First-principles data

SnGe (R3m)
functional: GFN1-xTB (tight binding)
V/N: 28.5 Å^3/atom

ZnTe (P63mc), uniaxial strain ε = +0.75% along [11-20]
functional: DFT (PBEsol)
V/N: 27.8 Å^3/atom
lab value: unstrained ZnTe (F-43m): volume 28.22 Å³/atom (diffraction)

SnO2 (I-42d)
functional: PBE+D3
V/N: 21.9 Å^3/atom
lab value: SnO2 (P42/mnm): volume 11.92 Å³/atom (diffraction)

HfGeSi2O8 (P3)
functional: r2SCAN meta-GGA
V/N: 18.6 Å^3/atom

AgSb2Au (Cmmm)
functional: DFT-LDA
V/N: 21.4 Å^3/atom

TiNiSi-type MnNiGe, uniaxial strain ε = +2.4% along [010]
functional: PET-OMat-S (machine-learned potential)
V/N: 13.1 Å^3/atom

CsSrBr3 (Pnma)
functional: SevenNet-0 (machine-learned potential)
V/N: 42.3 Å^3/atom

Mo2Ga5 (P4/mbm)
functional: DFT (PBEsol)
V/N: 15.8 Å^3/atom